Computed values

Al6Ca4O12Te (I-43m)
functional: DD-RSH-CAM with spin-orbit coupling
calculated bandgap: 5.52 eV

In3TeSe3 (R-3)
functional: r2SCAN+rVV10
calculated bandgap: 0.00 eV

gallium vanadate (GaVO4) (I-4)
functional: DD-r2SCANH with spin-orbit coupling
calculated bandgap: 7.10 eV

PtCa2N2 (Immm)
functional: TASK
calculated bandgap: 0.51 eV

chalcopyrite CuInS2 (I-42d)
functional: hybrid DFT (HSE06)
calculated bandgap: 1.20 eV
observed: band gap = 1.53 eV (chalcopyrite, 300 K)

Ba5Sb4 (Cmce)
functional: G0W0 with spin-orbit coupling
calculated bandgap: 0.97 eV

NaNdMo2O8 (I-4)
functional: DFT (r2SCAN)
remark: 4f levels left out
calculated bandgap: 3.80 eV

Ga2AlN3 (Imm2)
functional: DD-r2SCANH with spin-orbit coupling
calculated bandgap: 4.39 eV
observed: Ga2AlN3 (alloy, P63mc): band gap = 4.09 eV (film, photoluminescence peak)

Th3OsTe2 (Pnma)
functional: hybrid DFT (HSE06)
calculated bandgap: 0.00 eV

α-sodium antimony disulfide
functional: HSE06 with spin-orbit coupling
calculated bandgap: 1.36 eV
observed: optical gap = 1.73 eV (at room temperature, by diffuse reflectance, on a powder)

ZnBa2S3 (Pnma)
functional: G0W0 with spin-orbit coupling
calculated bandgap: 3.50 eV
observed: band gap = 3.18 eV (powder, optical absorption spectrum)

chalcopyrite CuGaTe2 (I-42d)
functional: DD-r2SCANH with spin-orbit coupling
calculated bandgap: 1.00 eV
observed: band gap = 1.23 eV (chalcopyrite)

rhombohedral BiFeO3 (R3c)
functional: hybrid DFT (HSE06)
calculated bandgap: 3.45 eV

RhZr10Sb5 (I422)
functional: DFT (r2SCAN)
calculated bandgap: 0.00 eV

MgCdZn2S4 (I-42m)
functional: DD-r2SCANH with spin-orbit coupling
calculated bandgap: 3.85 eV

CsP3O8 (P-3)
functional: DFT (r2SCAN)
calculated bandgap: 5.99 eV